Calculated properties

Q: What does DFT-r2SCAN give for the (100) surface of SrReO3 in C2/m (12.3 Å film)?
A: The mean distance to the nearest neighbour is 2.004 Å, the distance between the film's outermost nuclei is 10.06 Å and the shortest distance between two atoms is 1.821 Å.

Q: What does PET-MAD-S 1.6 (machine-learned potential) give for In₄P₃As in #156?
A: The bulk modulus is 63 GPa.

Q: What does MACE-MPA-0 (machine-learned potential) give for a neutral native Ge interstitial in GeSi₇ in #115 (64-atom simulation cell, Ge-rich chemical potentials)?
A: The defect formation energy is 3.03 eV.

Task: estimate the DFT-r2SCAN result for a neutral vacant Ga site in SrPtGa in #187 (24-atom simulation cell, with respect to the elemental phases) (remark: doubtful).
Answer: defect formation energy 1.58 eV

Q: What does HISS give for the (11-20) surface of RbK5P2 in P3m1 (11.3 Å film) (remark: doubtful: it includes the strain energy of another functional's geometry)?
A: The surface energy is 0.25 J/m2.

Q: What does DFT (LDA) give for Cu₂SnTe₃ in #8?
A: The density of states within about 0.4 eV of the Fermi level is 0.241 states/eV per atom.

Q: What does DFT-r2SCAN give for Se substituting for Te in Nb5Te4 in I4/m (1 in 12)?
A: The density of states within about 0.4 eV of the Fermi level is 0.595 states/eV per atom.

Task: estimate the DFT (LDA) result for the (110) surface of Na5Cl4Br in C2/m (15.1 Å film).
Answer: electron affinity 2.49 eV

Q: What does DFT-r2SCAN give for MoFePtNi (100) in #119 (film 3.6 angstroms in thickness) (remark: doubtful)?
A: The net moment is 0.69 μB/atom.

Q: What does DFT-PBEsol give for Co₂P₂O₇ in #12?
A: The volume is 10.6 Å³/atom.
In experiments on it, the volume is 11.36 Å³/atom (298 K, diffraction).

Q: What does rVV10 give for MnAlSi (110) in #107 (film 8.5 angstroms in thickness)?
A: The work function is 4.53 eV.

Q: What does DFT-HSE06 give for SnPb3 in I-42d?
A: The energy of formation is 0.13 eV/atom.

Q: What does DFT-r2SCAN give for substitutional P on the S site (site 1 of 3) in LiBa₂AlS₄ in #11 (1/16 substitution)?
A: The substitution energy is 2.98 eV.

Task: estimate the DFT (LDA) result for InNiGe in #216.
Answer: density of states within about 0.4 eV of the Fermi level 0.379 states/eV per atom

Q: What does DFT-r2SCAN give for ScZr₃Ru₄ (10-10) in #166 (film 3.9 angstroms in thickness)?
A: The work function is 3.47 eV.

Task: estimate the DFT-r2SCAN result for a neutral C-on-N antisite (site 1 of 3) in ZrNb3CN3 in P3m1 (32-atom cell, from the pure elements).
Answer: defect formation energy 1.37 eV

Task: estimate the DFT-r2SCAN result for a neutral O vacancy in KLi6IrO6 in R-3m (28-atom cell, from the pure elements).
Answer: defect formation energy 4.11 eV

Task: estimate the SOGGA result for a neutral vacant In site (next to 3 In and 6 Ni) in RhNi₅In₃Sn₃ in #25 (24-atom simulation cell, with respect to the elemental phases) (remark: doubtful: it includes the strain energy of another functional's geometry).
Answer: defect formation energy 2.30 eV

Q: What does DFT-HSE06 give for Pb₂HgS₂I₂ (010) in #12 (film 6.6 angstroms in thickness)?
A: The theoretical smallest direct gap is 2.701 eV.

Task: estimate the DFT-r2SCAN result for Mg₃RhCu₂ (10-10) in #164 (film 11.4 angstroms in thickness).
Answer: work function 3.70 eV

Task: estimate the DFT-r2SCAN result for a neutral vacant Ni site in NiSeO₃ in #62 (40-atom simulation cell) (remark: not the ground state).
Answer: net spin moment of the cell 12 μB and largest spin moment on one atom 1.690 μB

Q: What does DFT-PBEsol give for a neutral Cu-on-Ta antisite in TaCuGe2 in P4/nmm (32-atom cell)?
A: The density of states within about 0.4 eV of the Fermi level is 0.257 states/eV per atom.

Task: estimate the DFT-PBEsol result for BaAuSbSe₃ (010) in #11 (film 8.1 angstroms in thickness).
Answer: electron affinity 3.83 eV

Task: estimate the DFT-PBEsol result for a neutral Au vacancy (site 2 of 3) in AuSn3 in C2 (32-atom cell).
Answer: mean outward shift of the defect site's first shell of neighbours -0.067 Å and largest shift of a host atom 0.457 Å